When As2Te3 (C2/m) is measured, the density is 6.25 g/cm³ (monoclinic) and a = 14.337, b = 4.015, c = 9.887 Å (powder diffraction, on the paper's own axes). Within r²SCAN+D3(BJ), monoclinic As2Te3 is found to have a calculated density of 6.097 g/cm^3, a mean nearest-neighbor separation of 2.706 Å, an a of 14.56 Å, a unit-cell edge length b of 4.020 Å, a c lattice constant of 9.954 Å and a ∠(a, c) of the conventional cell of 95.01 deg.